| formula | space group | system | method | remark | result | expt. |
|---|---|---|---|---|---|---|
| trigonal SiC (carborundum) | P3m1, No. 156 | (10-10) in-plane biaxial strain of +1.5% | GFN1-xTB (tight binding) | - | direction-averaged hole mass m_h (harmonic mean) 0.902 mₑ; energy relative to the unstrained structure 7.023 meV/atom; mean in-plane stress σ_∥ (positive = tensile) 6.523 GPa | unstrained SiC (phase not stated): hole mass 1 m_e |
| C14 ScFe2 | P63/mmc | +2% biaxial strain in the (0001) plane | DFT-PBEsol | - | lattice parameter a 4.936 angstrom; length of lattice vector c 7.840 angstrom; density ρ 6.290 g/cm³; mean nearest-neighbour (NN) spacing 2.560 angstrom; minimum first-shell coordination distance d_min of Sc 2.821 angstrom; largest Sc–ligand distance in the first coordination shell 3.008 angstrom | unstrained ScFe2 (P63/mmc): a = 4.974, c = 8.135 Å (300 K, powder XRD) |
| rhombohedral HfTi2Nb2N5 | R3m, No. 160 | uniaxial strain ε = +1% along [0001] | DFT-PBE | - | mean lateral strain ε_lat -0.297 % | - |
| trigonal ordered Sn0.375Si0.125Ge0.5 | P3m1, No. 156 | (11-20) in-plane biaxial strain of -2.4% | optB88-vdW | - | cell volume per atom 27.4 Å^3/atom | - |
| B2 TiRu | Pm-3m | - | DFT (LDA) | - | cell volume per atom 13.8 Å^3/atom | volume 14.42 Å³/atom (diffraction) |
| Ga2SeS | - | sheet | DFT-PBEsol | doubtful | E_vac − E_CBM 3.68 eV | - |
| trigonal YScAl2O6 | P-3m1, No. 164 | (10-10) in-plane biaxial strain of +1% | DFT-PBE | - | cell volume per atom 11.4 Å^3/atom | - |
| orthorhombic HfF2I2 | Cmmm, No. 65 | at a pressure of 0.5 GPa | PBE+D3(BJ) | - | direction-averaged hole mass m_h (harmonic mean) 0.708 mₑ | - |